Computed values

rVV10 gives TaWCSe2 in P3m1 (remark: without LO-TO splitting) a highest zone-center phonon frequency of 603 cm⁻¹.

DFT (PBEsol) predicts that FeGa2Si in P63/mmc (-1.2% biaxial strain in the (0001) plane) (remark: without LO-TO splitting) has a highest zone-center phonon frequency of 401 cm⁻¹.

PET-OMat-S+D3(BJ) (machine-learned potential) predicts that ordered Al$_{0.5}$Ga$_{0.5}$Se in Cm, #8 (remark: without LO-TO splitting) has a highest zone-center phonon frequency of 405 cm⁻¹.

DFT (r2SCAN) predicts that Sc$_{3}$Pt$_{2}$Al in Immm, #71 (under biaxial strain of -1% in the (001) plane) (remark: without LO-TO splitting) has a highest zone-center phonon frequency of 376 cm⁻¹.

DFT (r2SCAN) predicts that SiO$_{2}$ in P1, #1 (remark: without LO-TO splitting) has a highest zone-center phonon frequency of 1207 cm⁻¹. As measured, SiO2 (rutile (stishovite), P42/mnm) has a highest zone-centre phonon of 967 cm⁻¹ (Raman scattering).

SevenNet-l3i5 (machine-learned potential) gives PdPtH6 in R-3 (-0.8% biaxial strain in the (10-10) plane) (remark: without LO-TO splitting) a highest zone-center phonon frequency of 1567 cm⁻¹.

HSE12 predicts that Na$_{4}$Be$_{4}$AsP$_{3}$ in Imm2, #44 (remark: without LO-TO splitting) has a highest zone-center phonon frequency of 682 cm⁻¹.

PET-MAD-S 1.6 (machine-learned potential) gives AgInTe$_{2}$ in I$\bar{4}$2d, #122 (+1.5% axial strain in the [110] direction) (remark: without LO-TO splitting) a highest zone-center phonon frequency of 161 cm⁻¹. As measured, unstrained AgInTe2 (I-42d) has a highest zone-centre phonon of 168 cm⁻¹ (far-infrared reflectivity).